Calculated properties

| crystal | space group | case | functional | remark | result | lab value |
|---|---|---|---|---|---|---|
| ordered Hf₀.₅Ti₀.₅N | I4₁/amd | - | DFT-PBEsol | - | D(E) averaged from about 0.2 eV below to about 0.2 eV above E_F 0.375 states/eV per atom; modulus of rigidity (Hill average) 179.4 GPa; E_Hill 444.5 GPa; elastic constant C11 632.0 GPa; elastic constant C12 113.4 GPa; elastic constant C13 115.4 GPa | - |
| Ba₂MgInZn₂Ga₄ | C222 | biaxially strained by -0.5% in the (001) plane | r2SCAN+rVV10+SOC | doubtful | D(E) averaged from about 0.2 eV below to about 0.2 eV above E_F 0.396 states/eV per atom | - |
| PtAg₂Cu₃ | P2/m | - | DFT-HSE06 | - | D(E) averaged from about 0.2 eV below to about 0.2 eV above E_F 0.231 states/eV per atom | - |
| Ta₂V₄C₃ | P3m1 | - | r2SCAN-L | - | D(E) averaged from about 0.2 eV below to about 0.2 eV above E_F 0.378 states/eV per atom | - |
| TiCuB | P3̄m1 | using the TiAuB cell parameters | HISS | - | D(E) averaged from about 0.2 eV below to about 0.2 eV above E_F 0.441 states/eV per atom | - |
| Pb4GeSn3 | Amm2 | -1.6% biaxial strain in the (010) plane | DFT-r2SCAN | - | D(E) averaged from about 0.2 eV below to about 0.2 eV above E_F 0.146 states/eV per atom; E_strain 4.322 meV atom⁻¹; average in-plane stress (tensile positive) -1.178 GPa | - |
| Mo | Im-3m | +0.8% biaxial strain in the (111) plane | OFR2 | - | D(E) averaged from about 0.2 eV below to about 0.2 eV above E_F 0.608 states/eV per atom; ⟨v_F⟩ 7.961 10⁵ m/s; direction-averaged ω_p 8.584 eV; Drude plasma frequency for light polarized in the basal plane 8.592 eV; Drude plasma energy ħω_p along the c axis 8.568 eV; orientation-averaged ρλ product 6.074 10⁻¹⁶ Ω m² | Mo (Im-3m): product of resistivity and mean free path = 6.2 10⁻¹⁶ Ω m² (film, 295 K, by Fuchs' model, Fuchs-Sondheimer fit of resistivity against thickness); unstrained Mo (Im-3m): plasma energy = 7.5 eV |
| In₃GaNAs₃ | P3m1 | - | DFT-PBEsol | - | D(E) averaged from about 0.2 eV below to about 0.2 eV above E_F 0.115 states/eV per atom; modulus of rigidity (Hill average) 27.58 GPa; E_Hill 72.73 GPa; elastic constant C11 100.5 GPa; elastic constant C12 50.63 GPa; elastic constant C13 41.73 GPa | - |
| Zr₂TaNbGe₂ | Immm | (001) biaxial strain, ε_∥ = +3%, ε_⊥ = 0 | HISS | - | D(E) averaged from about 0.2 eV below to about 0.2 eV above E_F 0.351 states/eV per atom; E_strain 38.38 meV atom⁻¹; average in-plane stress (tensile positive) 10.32 GPa | - |
| V2WMo | Fm-3m | at 6 GPa | DFT-PBEsol | - | D(E) averaged from about 0.2 eV below to about 0.2 eV above E_F 0.673 states/eV per atom; ⟨v_F⟩ 6.600 10⁵ m/s | - |
| NbRuIrMo | Pmmm | using the NbRuIrCo cell parameters | DFT-HSE06 | - | D(E) averaged from about 0.2 eV below to about 0.2 eV above E_F 0.682 states/eV per atom; ⟨v_F⟩ 7.779 10⁵ m/s | - |
| NiAs-type ScTe | - | biaxially strained by +1% in the (112̄0) plane | HISS | - | D(E) averaged from about 0.2 eV below to about 0.2 eV above E_F 0.464 states/eV per atom; ⟨v_F⟩ 5.037 10⁵ m/s; E_strain 2.032 meV atom⁻¹; average in-plane stress (tensile positive) 1.274 GPa | - |
| Ti2MoAl2 | Amm2 | - | DFT-HSE06 | - | D(E) averaged from about 0.2 eV below to about 0.2 eV above E_F 0.539 states/eV per atom | - |
| AuCdCuZn | F4̄3m | - | DFT-HSE06 | - | D(E) averaged from about 0.2 eV below to about 0.2 eV above E_F 0.212 states/eV per atom; ⟨v_F⟩ 16.11 10⁵ m/s | - |
| RuPt3 | Pm-3m | - | r2SCAN+rVV10 | - | D(E) averaged from about 0.2 eV below to about 0.2 eV above E_F 1.425 states/eV per atom; ⟨v_F⟩ 3.524 10⁵ m/s; direction-averaged ω_p 7.753 eV; orientation-averaged ρλ product 4.365 10⁻¹⁶ Ω m² | - |
| CaAg₅Mg | I4̄m2 | - | DFT (LDA) | - | D(E) averaged from about 0.2 eV below to about 0.2 eV above E_F 0.400 states/eV per atom | - |
| HfTaNbC₃ | Imm2 | uniaxially strained by -1.5% along [100], zero transverse strain | DFT-HSE06 | - | D(E) averaged from about 0.2 eV below to about 0.2 eV above E_F 0.246 states/eV per atom; E_strain 5.074 meV atom⁻¹; σ_uniaxial (tensile > 0) -9.623 GPa | - |
| La₃AlO | Pm3̄m | - | r2SCAN-L | - | D(E) averaged from about 0.2 eV below to about 0.2 eV above E_F 0.596 states/eV per atom | - |
| LaCuGe | P6̄m2 | - | DFT-r2SCAN | - | D(E) averaged from about 0.2 eV below to about 0.2 eV above E_F 0.551 states/eV per atom; ⟨v_F⟩ 2.495 10⁵ m/s; direction-averaged ω_p 2.423 eV; Drude plasma frequency for light polarized in the basal plane 2.684 eV; Drude plasma energy ħω_p along the c axis 1.790 eV; orientation-averaged ρλ product 33.30 10⁻¹⁶ Ω m² | - |
| Pt₂CoAl₃ | P4/mmm | - | r2SCAN+rVV10 | - | D(E) averaged from about 0.2 eV below to about 0.2 eV above E_F 0.462 states/eV per atom | - |
| Ba₂Nb₂Se₂OF₂ | I4/mmm | - | DFT (LDA) | doubtful | D(E) averaged from about 0.2 eV below to about 0.2 eV above E_F 0.494 states/eV per atom | - |
| MgSiN₂ | R3̄m | - | revTPSS | - | D(E) averaged from about 0.2 eV below to about 0.2 eV above E_F 0.071 states/eV per atom | - |
| W₂MoGeC₄ | P3m1 | - | DFT (LDA) | - | D(E) averaged from about 0.2 eV below to about 0.2 eV above E_F 0.533 states/eV per atom | - |
| Zr2InAlC | P4/mmm | - | DFT-HSE06 | - | D(E) averaged from about 0.2 eV below to about 0.2 eV above E_F 0.536 states/eV per atom | - |